Computed values

According to AM05, P substituting for Te (site 2 of 2) in Cd5ZnS4Te2 (space group P3m1) (1 in 8) (remark: doubtful: it includes the strain energy of another functional's geometry) has a substitutional energy of 0.76 eV.
According to r²SCAN+rVV10, the (11-20) surface of CsHgTlCl6 (space group P312) (13.7 Å film) (remark: doubtful: it includes the strain energy of another functional's geometry) has a surface energy per unit area of 0.17 J m⁻².
At the WC level, a (001) slab of Al2Ta3C (space group P4_132, no. 213) (8.8 Å film) shows a computed VBM–CBM gap of 0.00 eV.
According to r2SCAN, a (100) slab of Au4Ti3 (space group I4/mmm, no. 139) (6.7 Å film) (remark: doubtful) has a work function of 4.00 eV.
According to r²SCAN+D3(BJ), a sheet of MnS2O6F2 (space group P-3) (1 layer) has a cleavage energy Ecl of 0.17 J m⁻².
At the HSE06 level, TiSiC2 (space group P6_3mc, no. 186) shows a computed largest spacing between adjacent energy levels near the Fermi level of 1.999 eV and a computed energy gap between occupied and unoccupied states of 1.999 eV.
According to HISS, Cu3Au2 (space group P4/m, no. 83) has a N(E) within ~0.4 eV of EF of 0.207 states/eV per atom.
According to r2SCAN, Sn2SeSO10 (space group C2, no. 5) has a CBM effective mass of 0.51 m_e.
At the PET-OMat-S (machine-learned potential) level, NiPd3Co3 (space group R3m, no. 160) shows a Voigt–Reuss–Hill shear modulus of 73.01 GPa, a Hill-averaged Young's modulus of 193.4 GPa, a second-order elastic constant C11 of 306.8 GPa, a second-order elastic constant C12 of 136.6 GPa, a second-order elastic constant C13 of 112.6 GPa and a second-order elastic constant C33 of 315.1 GPa.
At the SevenNet-0 (machine-learned potential) level, a neutral vacancy on the Si sublattice (site 6 of 6) in SnGe3Si6 (space group Imm2, no. 44) (30-atom cell, from the pure elements) (remark: doubtful: a label or description may not fit the structure that was computed) shows an E_f of 0.74 eV.
At the PET-OMat-S (machine-learned potential) level, a Pd-for-Nb substitution in AlNb2C MAX phase (1 in 16) shows a substitutional energy of 1.80 eV.
At the HISS level, a (100) slab of Ni8Ir2Fe (space group C2/m, no. 12) (12.3 Å film) (remark: doubtful: the run may have ended in a false, metastable or unconverged electronic or spin state) shows a net spin moment of 1.19 Bohr magnetons per atom.
According to HSE06, a Cd-for-Si substitution in FeSi-type ruthenium monosilicide (space group P2_13, no. 198) (1 in 16) has a computed largest spacing between adjacent energy levels near the Fermi level of 0.438 eV and a computed energy gap between occupied and unoccupied states of 0.000 eV. In the lab, undoped RuSi (P213) shows a band gap of 0.26 eV (electrical transport).
At the HISS+SOC level, a (010) film of Ca2PdAu (about 9 Å thick (on the ordered crystal's own axes), with Pt for the outermost Au) shows a computed VBM–CBM gap of 0.00 eV.
At the HISS+SOC level, a sheet of W2Mo3S10 (space group Cm) (2 layers) shows a computed VBM–CBM gap of 1.80 eV. As measured, Mo0.6W0.4S2 (alloy, P63/mmc) has an optical gap of 1.83 eV (film, 5.2 nm, A exciton peak in optical transmission).
At the r2SCAN level, a neutral Sr vacancy (9-fold site) in Sr5Au2Ga (space group Fmmm) (32-atom cell, from the pure elements) shows an E_f of 1.42 eV.
According to HSEsol, Al2Au7Mg (space group I4/mmm, no. 139) has a computed VBM–CBM gap of 0.00 eV.
According to evGW0@r²SCAN, Cd6STe5 (space group C222, no. 21) has a computed largest spacing between adjacent energy levels near the Fermi level of 1.331 eV and a computed energy gap between occupied and unoccupied states of 1.331 eV.
At the r2SCAN level, a (010) slab of Al4CoTi (space group Amm2, no. 38) (5.9 Å film) shows a N(E) within ~0.2 eV of EF of 0.754 states/eV per atom.
At the PBEsol level, the (10-10) surface of Cd6Se5Te (space group P31m) (13.1 Å film) shows an ionization potential of 5.65 eV.
According to BEEF-vdW, a (010)-oriented slab of AgRhSr4 (about 14 Å thick (on the ordered crystal's own axes)) has a work function of 2.79 eV.
According to vdW-DF3-opt1, Mo4VTi7Zr4 (space group C2/m, no. 12) (far pair) (remark: doubtful: the cells may differ in a second way, such as a distortion that only some of them made, so their differences needn't come from the stated change) has a N(E) within ~0.4 eV of EF of 1.368 states/eV per atom.
At the r²SCAN+D3(BJ)-ATM level, a Cd-for-Ga substitution in BiGa2Au9 (space group P6/mmm, no. 191) (1 in 6) shows a N(E) within ~0.4 eV of EF of 0.288 states/eV per atom.
According to r2SCAN, a (010) slab of GaInPAs (space group Pmm2, no. 25) (10.2 Å film) has a conduction band minimum below the vacuum level of 4.15 eV.